DFT results

compound, space group, system, lab value, functional, remark, result
LiAlO2, "P4_12_12, tetragonal", "(001) slab, t_film = 6.3 Å", -, HSE06@PBE, -, CBM depth below vacuum 2.2 eV
CdZnTe2, "P-4m2, tetragonal", "neutral Zn(Te), relative to the pure elements, supercell of 32 atoms", -, GGA-PBE, doubtful: it includes the strain energy of another functional's geometry, formation energy E_f 2.7 eV
NbPS, "Immm, orthorhombic", "(001) slab, t_film = 6.0 Å", -, GGA-PBE, -, E_vac − EF 5.1 eV
SnGe3, "P6_3mc, hexagonal", "neutral v(Ge) (next to 3 Ge and 1 Sn), 32-atom cell, Ge-rich growth conditions", -, GGA-PBE, -, formation energy E_f 1.8 eV
Zr3SnC4, P-43m, -, -, HSE, doubtful: it includes the strain energy of another functional's geometry, "E_mix (ref. ZrC and SnC, both F-43m) 68.3 meV per atom"
WGeSi, "Cm, monoclinic", -, -, r2SCAN+rVV10, doubtful: it includes the strain energy of another functional's geometry, formation energy from the elements -0.1 eV per atom
Ba2Mn2OSe2F2, "I4/mmm, tetragonal", "(100) slab, t_film = 4.2 Å", -, GGA-PBEsol, -, largest local spin magnetic moment μ_spin 3.898 μ_B
α-GeSe, Pnma, "sheet, 1 layer", -, PET-MAD-S 1.6 (machine-learned potential), doubtful: it includes the strain energy of another functional's geometry, formation energy from the elements -0.1 eV per atom
ScGaN2, Pmn21, -, -, PET-OMat-S (machine-learned potential), -, Hill-averaged shear modulus GH 59.21 GPa; Hill Young's modulus EH 156.1 GPa
RuRhAl2, "Pm, monoclinic", "neutral v(Ru) (site 1 of 3), calculated in a cell of 24 atoms", -, GGA-PBE, -, average outward displacement of the defect's nearest neighbors -0.016 Å; largest atomic shift in the host crystal 0.030 Å
TiPdSi2, "Pmc2_1, orthorhombic", "(010) slab, t_film = 9.5 Å", -, GGA-PBEsol, -, electronic density of states near the Fermi level (within about 0.2 eV) 0.559 states/eV per atom
Ga2AlP2As, "I-4m2, tetragonal", "(100) slab, t_film = 5.9 Å", -, HSE06@PBE, -, ionization potential (IP) 5.7 eV
SnSeS, Imma, "(110) surface, 8.0 Å film", -, r²SCAN, -, theoretical minimum direct band gap 1.001 eV
In4GaP3Sb2, "R3m, rhombohedral", "(11-20) slab, t_film = 8.5 Å", -, GGA-PBEsol, -, ionization potential (IP) 4.9 eV
Ca2SnO4, "Pbam, orthorhombic", -, "a = 5.75, b = 9.699, c = 3.266 Å (orthorhombic Pb2PtO4-type, powder XRD, on the paper's own axes)", GGA-PBEsol, -, lattice constant a 5.727 Å; lattice parameter b 9.663 Å; cell length c 3.266 Å; mass per unit volume 4.830 g/cm^3; average distance from each atom to its closest neighbor 2.157 Å; shortest interatomic distance 2.040 Å
In3GaP4, "P-43m, cubic", -, -, GGA-PBEsol, -, V/N 24 Å3/atom
Ni2GeSi, "P2_1/m, monoclinic", "(010) slab, t_film = 3.4 Å", -, GGA-PBEsol, -, average distance from each atom to its closest neighbor 2.237 Å; vertical distance between the film's topmost and bottommost nuclei 3.062 Å; shortest interatomic distance 2.200 Å
CuPt-ordered InGaAs2, R3m, "(11-20) surface, 6.3 Å film", "bulk Ga0.5In0.5As (alloy, F-43m): band gap 0.81 eV", HSEsol, -, theoretical band gap Eg 0.9 eV
MgO, -, "(001) slab, t_film = 12.6 Å", MgO (Fm-3m): ionisation energy 6.7 eV (MIES), GGA-PBEsol, -, ionization potential (IP) 5.3 eV
Cu2O, Pn-3m, "(111) surface, 7.5 Å film", "Cu2O (cuprite, Pn-3m): electron affinity 3.1 eV (300 K, approximate value)", GGA-PBE, -, CBM depth below vacuum 4.3 eV
C11b NbSi2, I4/mmm, "(001) surface, 16.4 Å film", NbSi2 (P6222): work function 4.19 eV (298 K), GGA-PBE, -, E_vac − EF 4.2 eV
Hg2SSe, "P3m1, trigonal", -, -, PBEsol+D3, -, wavenumber of the lowest-lying optical phonon at the Brillouin zone centre (negative if imaginary) 19.71 cm-1
WC-type NbN, -, "(11-20) slab, t_film = 8.8 Å", NbN (phase not stated): work function 3.92 eV, GGA-PBEsol, -, E_vac − EF 4.2 eV
Al2PAs, "R3m, rhombohedral", "(11-20) slab, t_film = 6.0 Å", -, PET-OMat-S (machine-learned potential), -, surface energy 0.8 J/m^2
ScAlN2, "P3m1, trigonal", "(11-20) slab, t_film = 8.3 Å", -, GGA-PBEsol, -, ionization potential (IP) 4.3 eV
NbCl4, "C2/m, monoclinic", "Te(Cl) (site 1 of 3), 1 in every 24 substituted", -, HSE06@PBE, -, theoretical HOMO-LUMO gap 1.039 eV; cell spin magnetic moment 1 μ_B; largest local spin magnetic moment μ_spin 0.336 μ_B
MgZn3S2Se2, P3m1, "(11-20) surface, 6.0 Å film", -, PBEsol+D3(BJ), -, CBM depth below vacuum 3.4 eV
Li3Cl2I, I4/mmm, "(100) surface, 7.8 Å film", -, DFT-LDA, -, CBM depth below vacuum 2.2 eV
Zr4Co4BiSb3, "P-43m, cubic", "neutral v(Zr) (site 1 of 2), relative to the pure elements, supercell of 24 atoms", -, rSCAN, doubtful: it includes the strain energy of another functional's geometry, formation energy E_f 3.9 eV
NaAg3I4, "P-43m, cubic", -, -, RPBE, -, effective mass of electrons 0.27 mₑ
1T'-MoTe2, -, "2D sheet, 1 layer thick", -, r2SCAN+rVV10, doubtful: it includes the strain energy of another functional's geometry, formation energy from the elements -0.2 eV per atom
cubic V3Si, -, "neutral Si(V), calculated in a cell of 32 atoms", -, DFT-LDA, -, electronic density of states near the Fermi level (within about 0.4 eV) 1.084 states/eV per atom